At the an estimate of Ce³⁺'s light (PBEsol ΔSCF and a learned potential's force constants) level, La3YO6 [R-3] shows an estimated Stokes shift of Ce³⁺ of 0.24 eV and an estimated width of each of Ce³⁺'s two emission bands at 300 K of 211 meV.